DFT results

DFT (PBE) gives the ordered In₀.₄Ga₀.₄Al₀.₂P(11-20) surface in R3m (8.0 Å film) an IP of 5.4 eV.

vdW-DF predicts that the NaInSe₂(11-20) surface in R-3m (4.0 Å film) (remark: doubtful: it includes the strain energy of another functional's geometry) has a γ_surf of 0.2 J m-2.

DFT (PBE) predicts that Mg₄Cu₃AuSn₄ in P-43m has an average DOS within approximately ±0.4 eV of the Fermi level of 0.350 states/eV per atom.

DFT (PBE) predicts that the MnFe₆(100) surface in C2/m (10.1 Å film) (remark: doubtful) has an average distance from each atom to its closest neighbor of 2.427 Å, a film thickness measured between the outermost atomic centers of 9.305 Å and a shortest nearest-neighbor distance of 2.379 Å.

LAK gives Br at the Se position (Br_Se) in a sheet of Sb₂SeTe₂ (under +0.75% of biaxial strain in its plane, 25% Br) (remark: doubtful: the moment doesn't fit the electron count, so bands are partly filled on this k-mesh) a net spin magnetic moment per cell of 0.793 μ_B and a largest atomic spin magnetic moment of 0.066 μ_B.

DFT (PBE) gives a neutral Ge vacancy (site 4 of 11) in Ge11Si in P3m1 (36-atom cell) a calculated E_gap (HOMO-LUMO) of 0.000 eV.

Experiment gives WS2 (R3m) an optical gap of 2.12 eV (nanostructure, 1 layer, 12 K, reflection contrast). HSE06@PBE predicts that a 2D sheet of 3R-tungsten disulphide (2 layers) has a calculated E_g of 1.9 eV.

MACE-MPA-0+D3(BJ) (machine-learned potential) predicts that Ge at the As position (Ge_As) (next to 1 Ga and 3 In) in ordered In₀.₅Ga₀.₅As in P3m1 (1 in 18) has a ΔE_sub of 0.9 eV.

PBE+D3(BJ) predicts that lithium sulphide in Immm (under +3.6% of biaxial strain in the (110) plane) has a calculated maximum gap around the Fermi energy of 3.628 eV and a calculated E_gap (HOMO-LUMO) of 3.628 eV.

DFT (PBEsol) gives Cs₂NF in Imm2 a unit-cell parameter a of 3.703 Å, a b of 7.479 Å, a lattice parameter c of 7.331 Å, a ρ of 4.889 g cm⁻³, an average distance from each atom to its closest neighbor of 2.846 Å and a shortest nearest-neighbor distance of 2.832 Å.

Experiment gives Cs2Te (Pnma) a formation enthalpy of -363 kJ/mol (at 298.15 K, by solution calorimetry). PET-MAD-S 1.6 (machine-learned potential) gives caesium telluride in Pnma an E_f of -1.3 eV per atom.

DFT (PBEsol) predicts that the (010) surface of GaAlAs2 in Cm (4.0 Å film) has a CBM depth below vacuum of 3.8 eV.

DFT (PBEsol) predicts that the CoMnN₂(11-20) surface in R3m (6.0 Å film) (remark: doubtful) has an average distance from each atom to its closest neighbor of 1.748 Å, a film thickness measured between the outermost atomic centers of 4.592 Å and a shortest nearest-neighbor distance of 1.682 Å.

DFT (PBEsol) gives a neutral single vacancy (V_Ge) in hexagonal-diamond germanium in P6₃/mmc (36-atom cell) a calculated E_gap (HOMO-LUMO) of 0.000 eV.

WC gives the In₂GaP₂Sb(11-20) surface in P3m1 (4.3 Å film) a CBM depth below vacuum of 3.8 eV.

DFT (r2SCAN) gives TaNi₂ in I4/mmm an average DOS within approximately ±0.4 eV of the Fermi level of 0.422 states/eV per atom.

DFT (PBE) predicts that ordered K₂Se₀.₇₅S₀.₂₅ in Pm-3m has a Hill shear modulus of 8.69 GPa, a Hill-averaged Young's modulus of 22.16 GPa, a Γ-point frequency of the computational cell's topmost phonon branch of 152.8 cm^-1, a mixing enthalpy with respect to Fm-3m K₂Se and Fm-3m K₂S of 2.278 meV per atom, an isotropic Poisson ratio (VRH) of 0.275 and a longitudinal sound velocity v_l (polycrystalline) of 3.625 km/s.

DFT (PBE) gives the dicobalt silicide(010) surface in Pnma (7.4 Å film) a γ_surf of 2.3 J m-2.

DFT (PBEsol) gives the ordered GeS₀.₂Se₀.₄Te₀.₄(010) surface in Cm (6.0 Å film) (remark: doubtful: the cell's symmetry or starting geometry may have kept it from a lower structure) a γ_surf of 0.4 J m-2.

PET-OMat-S (machine-learned potential) gives Hf substituting for Nb in TiNbSi2 in Immm (1 in 8) a ΔE_sub of 0.0 eV.

PET-OMat-S (machine-learned potential) gives ilmenite-type MnNiO3 in R-3 (remark: not the ground state) a mean atomic volume of 10 Å^3/atom.

r2SCAN+D3(BJ) predicts that P at the S position (P_S) (site 1 of 3) in TaWS₃Se in P3m1 (16.7% P) has an average DOS within approximately ±0.4 eV of the Fermi level of 0.327 states/eV per atom.

HSE06@PBE gives antifluorite sodium selenide a calculated E_g of 3.0 eV.

vdW-DF predicts that the neutral In self-interstitial (Inᵢ) in α′-Ag₃In (32-atom cell, In-rich) (remark: doubtful: it includes the strain energy of another functional's geometry) has an energy of formation of 3.4 eV.